ScZnInO₄ (No. 160) was studied in GGA-PBEsol, where its hole effective mass m_h* harmonically averaged over directions equals 1.922 m_0, its shear modulus (VRH average) equals 53.21 GPa, its Hill-averaged Young's modulus equals 143.3 GPa, its single-crystal elastic constant C11 equals 248.6 GPa and its single-crystal elastic constant C12 equals 155.7 GPa.
PZT 50/50 (No. 99) was studied in rSCAN (remark: doubtful: it includes the strain energy of another functional's geometry), where its ΔE (vs. Amm2 phase) equals -7.17 meV per atom.
Within MACE-MPA-0 (machine-learned potential), RuWCrN₃ (No. 156) is found to have a lowest zone-center optical phonon frequency (negative if imaginary) of -31.38 cm^-1.
PbSn₄Te₅ (No. 139) (+3% biaxial strain in (100), no Poisson relaxation) was studied in GGA-PBEsol, where its ΔE vs. the undeformed cell equals 18.04 meV per atom and its average of the two in-plane principal stresses (tension taken as positive) equals 2.850 GPa.
Within GGA-PBE, palladium selenate (No. 15) (remark: doubtful: it includes the strain energy of another functional's geometry) is found to have a heat of formation of -0.5 eV/atom.
In experiments on BaO (cubic), the static permittivity is 34 (at 1 MHz). Within r²SCAN, NiAs-type BaO (P63/mmc) is found to have an ε_s of 23.
A 2D form of copper(II) chloride (-3% in-plane uniaxial strain perpendicular to the shortest lattice vector) was studied in PBEsol+U (remark: doubtful: it relaxed to a cell whose proportions differ from the given one's by over 8%), where its largest local magnetic moment (spin contribution) equals 0.562 μB, its ΔE vs. the undeformed cell equals 1.708 meV per atom and its σ_2D (uniaxial, tensile positive) equals -0.465 N/m.
Within GGA-PBE, a 2D form of bismuth telluride (remark: without LO-TO splitting) is found to have a top zone-centre optical mode of 142 cm^-1.
Experimentally, LiNbO3 (R-3c) has a volume of 10.29 Å³/atom (diffraction). Within PET-MAD-S 1.6 (machine-learned potential), paraelectric lithium niobate is found to have a volume of 11 Å3/atom.
Within GGA-PBE, Au₂GaAlS₄ (No. 82) is found to have a heat of formation of -0.5 eV/atom.
Within MACE-MPA-0 (machine-learned potential), In₃As₂Sb (No. 119) is found to have a heat of formation of -0.2 eV/atom.
Within GGA-PBE, a 2D form of indium(I) iodide (-0.5% in-plane uniaxial strain perpendicular to the shortest lattice vector) is found to have a lowest zone-center optical phonon frequency (negative if imaginary) of 25.78 cm^-1.
ScGa₅N₆ (No. 8) was studied in MACE-MPA-0 (machine-learned potential), where its shear modulus (VRH average) equals 83.54 GPa, its Hill-averaged Young's modulus equals 211.5 GPa, its Poisson's ratio (Voigt–Reuss–Hill average) equals 0.266, its longitudinal acoustic velocity (polycrystalline average) equals 6.919 km/s, its transverse acoustic velocity v_T in polycrystalline form equals 3.907 km/s and its θ_D from elastic constants equals 563.9 K.
Within GGA-PBEsol, Ga2InSb2As (P3m1) (at 6 GPa) is found to have a unit cell dimension a of 4.190 Å, a cell length c of 10.25 Å, a density of 6.102 g/cc, a nearest-neighbor distance averaged over all atoms of 2.506 Å and a mean distance d_avg of the 4 nearest atoms from the Sb site of 2.587 Å.
Li2HfMoO6 (R3) was studied in GW (G₀W₀@PBE), where its computed lowest direct band-gap energy E_dir equals 4.995 eV.
ordered Hf₀.₅Zr₀.₅W₂ (No. 216) was studied in GGA-PBEsol (remark: doubtful: it includes the strain energy of another functional's geometry), where its heat of formation equals -0.1 eV/atom.